## trigonal Al₁₀TaW (space group P312, trigonal)
DFT-PBEsol results
DOS within ~0.4 eV of EF: 0.397 states/eV per atom
Voigt–Reuss–Hill shear modulus: 93.72 GPa
VRH Young's modulus: 224.9 GPa
C11: 237.0 GPa
C12: 62.69 GPa
C13: 64.50 GPa

## Cu3Au-type Ir₃Nb, pressure: 2 GPa
DFT-r2SCAN results
wavenumber of the lowest-lying optical phonon at the Brillouin zone centre (negative if imaginary): 138.6 cm⁻¹

## orthorhombic AgCuNi₂C₈N₈ (space group Amm2, orthorhombic)
r2SCAN+rVV10 results
remark: doubtful
CBM effective mass: 1.70 m₀

## orthorhombic CoB (space group Cmcm, orthorhombic)
DFT (LDA) results
atomic volume: 7.4 Å³ per atom
measured: CoB (Pnma): volume = 7.86 Å³/atom (diffraction)

## trigonal AlGaTeS (space group P3m1, trigonal), (0001) plane strained biaxially by -2.4%
rev-vdW-DF2 results
ΔE vs. the undeformed cell: 9.869 meV/atom
avg. in-plane stress (+ = tension): -2.590 GPa

## triclinic NaHHfF₆ (space group P1, triclinic)
DFT-HSE06 results
ΔEf: -3.19 eV per atom

## orthorhombic HOF (space group P2₁2₁2₁, orthorhombic), pressure: 4 GPa
rVV10 results
wavenumber of the lowest-lying optical phonon at the Brillouin zone centre (negative if imaginary): 103.7 cm⁻¹

## α-As
DFT (LDA) results
atomic volume: 20.4 Å³ per atom
measured: volume = 21.33 Å³/atom (78 K, diffraction)

## tetragonal ZnCuZrSc (space group P4mm, tetragonal), with the lattice vectors of ScZrAuZn
optB86b-vdW results
DOS within ~0.2 eV of EF: 1.279 states/eV per atom
Fermi velocity averaged over the Fermi surface: 1.768 10⁵ m/s

## tetragonal Ni₂Ti₂GeSi (space group P4mm, tetragonal)
DFT-PBEsol results
atomic volume: 13.4 Å³ per atom

## monoclinic LuH₂O₂Cl (space group P2₁/m, monoclinic)
DFT-HSE06 results
a: 6.241 angstrom
unit-cell parameter b: 3.515 angstrom
c: 6.617 angstrom
density ρ: 5.767 g/cm³
average nearest-neighbor distance ⟨dNN⟩: 1.449 angstrom
angle β between the conventional lattice vectors a and c: 104.2 deg
measured: a = 6.184, b = 3.513, c = 6.551 Å (single crystal, 140 K, single-crystal X-ray diffraction, on the paper's own axes)

## trigonal Sn₃Zr₂S₁₀ (space group P3̄m1, trigonal)
r2SCAN+rVV10 results
calculated VBM–CBM gap: 1.29 eV

## tetragonal In₂CuLiSe₄ (space group I4̄2m, tetragonal)
PET-OMat-S (machine-learned potential) results
atomic volume: 26.0 Å³ per atom

## cubic Ag₄CdCa (space group F4̄3m, cubic)
MACE-MPA-0 (machine-learned potential) results
longitudinal sound velocity vl (polycrystalline): 3.372 km s⁻¹
speed of sound (shear waves, polycrystal): 1.681 km s⁻¹
elastic-constant Debye temperature TD: 202.9 K

## triclinic NaBr₃ (space group P1̄, triclinic)
DFT-PBEsol results
remark: doubtful: it relaxed to a cell whose proportions differ from the given one's by over 8%; without LO-TO splitting
maximum zone-center phonon frequency (no LO-TO splitting): 192 cm⁻¹

## tetragonal SnNi₈ (space group I4/mmm, tetragonal), (001) plane strained biaxially by +3%
DFT-HSE06 results
remark: doubtful: the cell isn't fully relaxed
calculated VBM–CBM gap: 0.00 eV

## RuPSe (space group P21/c)
GLLB-SC results
calculated Eg^dir: 1.022 eV

## rhombohedral ZrLuPSe (space group R3m, rhombohedral)
PET-MAD-S 1.6 (machine-learned potential) results
wavenumber of the lowest-lying optical phonon at the Brillouin zone centre (negative if imaginary): 121.2 cm⁻¹

## rhombohedral RhIr₃YCa (space group R3m, rhombohedral)
WC results
remark: doubtful: it includes the strain energy of another functional's geometry
energy of mixing ΔE_mix (reference states: CaYIr₄ and CaYRh₄, both in space group F4̄3m): -8.295 meV/atom

## orthorhombic Tl₂H₂I₃Br (space group Fmm2, orthorhombic), +1% biaxial strain parallel to (001), zero out-of-plane strain
DFT-r2SCAN results
ΔE vs. the undeformed cell: 0.647 meV/atom
avg. in-plane stress (+ = tension): 0.306 GPa

## orthorhombic SnSc₄SiO₄ (space group Cmmm, orthorhombic)
DFT-r2SCAN results
mean interatomic distance between silicon and its 20 nearest neighbouring atoms: 3.534 angstrom

## cubic FeCrV₂ (space group Fm3̄m, cubic)
DFT-r2SCAN results
atomic volume: 11.8 Å³ per atom

## cubic InNb₆V (space group Pm3̄, cubic)
SevenNet-0 (machine-learned potential) results
ΔEf: 0.07 eV per atom

## Ba2CdH6 (space group Fm-3m)
DFT-PBEsol results
wavenumber of the lowest-lying optical phonon at the Brillouin zone centre (negative if imaginary): 98.57 cm⁻¹
ε∞ (isotropic average): 6.116
long-wavelength refractive index n∞ averaged over polarisation directions: 2.473
optical anisotropy Δn (ne − no): 0.000